DFT results

Q: What does DFT-PBE give for Mg3ZnO4 [P4/mmm]?
A: The V/N is 9.7 Å3/atom.

Q: What does BLYP give for Cs2FI [P4/mbm]?
A: The V/N is 43.0 Å3/atom.

Task: estimate the DFT (LDA) result for HfTiO4 [P-421m].
Answer: V/N 11.1 Å3/atom

Task: estimate the PET-OMAD-S+D3(BJ) (machine-learned potential) result for CaCdZn2Br8 [P-1].
Answer: V/N 25.6 Å3/atom

Q: What does PET-OMAD-S (machine-learned potential) give for AuYS2 [P3m1]?
A: The V/N is 23.4 Å3/atom.

Q: What does CHGNet 0.3.0 (machine-learned potential) give for chalcopyrite CuGaSe2 [I-42d]?
A: The V/N is 22.5 Å3/atom.
Measurements on it find a volume of 21.76 Å³/atom (293 K, diffraction).

Q: What does PET-OMat-S (machine-learned potential) give for m-HfO2?
A: The V/N is 11.7 Å3/atom.
When it is measured, the volume is 11.53 Å³/atom (diffraction).

Q: What does PET-OMat-S (machine-learned potential) give for TiNiSi2 [Pmn21]?
A: The V/N is 13.1 Å3/atom.

Task: estimate the DFT-PBEsol result for Ti4C3N [Pm-3m].
Answer: V/N 9.7 Å3/atom

Q: What does DFT-PBEsol give for ordered ZnS0.6Se0.4 [C2]?
A: The V/N is 20.4 Å3/atom.

Q: What does DFT-PBEsol give for ordered GaSb0.25As0.75 [P-43m]?
A: The V/N is 24.4 Å3/atom.

Task: estimate the DFT-r2SCAN result for wurtzite Si0.5Ge0.5 [P63mc].
Answer: V/N 21.3 Å3/atom

Task: estimate the PET-OMat-S+D3(BJ) (machine-learned potential) result for ordered GaSe0.75S0.25 [Cm].
Answer: V/N 23.7 Å3/atom

Q: What does PET-OMat-S (machine-learned potential) give for MnAsO3 [R3m]?
A: The V/N is 13.6 Å3/atom.

Task: estimate the DFT-PBE result for IrMoO5 [Amm2].
Answer: V/N 13.2 Å3/atom

Task: estimate the PBE+D3(BJ) result for 3R-NbSe2 [R3m].
Answer: V/N 20.9 Å3/atom
In the lab, it shows a volume of 21.62 Å³/atom (diffraction).

Task: estimate the DFT-PBEsol result for FeCoNi [P3m1].
Answer: V/N 10.7 Å3/atom

Task: estimate the DFT-PBEsol result for ordered Al0.3In0.5Ga0.2As [Pm].
Answer: V/N 25.4 Å3/atom

Q: What does Stillinger-Weber (force field) give for ordered Cd0.75Zn0.25Se0.5Te0.5 [Cm]?
A: The V/N is 29.3 Å3/atom.

Q: What does MACE-MPA-0+D3(BJ) (machine-learned potential) give for SnHfTi2O8 [P3m1]?
A: The V/N is 27.4 Å3/atom.

Task: estimate the MACE-MPA-0+D3(BJ) (machine-learned potential) result for Hf3SnO8 [I-42m].
Answer: V/N 11.2 Å3/atom

Q: What does SevenNet-0 (machine-learned potential) give for Fe3Si [Pm-3m]?
A: The V/N is 11.3 Å3/atom.
Experimentally, Fe3Si (Fm-3m) has a volume of 11.24 Å³/atom (diffraction).

Q: What does PET-OMAD-S (machine-learned potential) give for ordered Ta0.5Nb0.5W6 [Cmmm]?
A: The V/N is 15.9 Å3/atom.

Q: What does MACE-MPA-0+D3(BJ) (machine-learned potential) give for ordered Mg0.5Cd0.5In2O4 [F-43m]?
A: The V/N is 13.6 Å3/atom.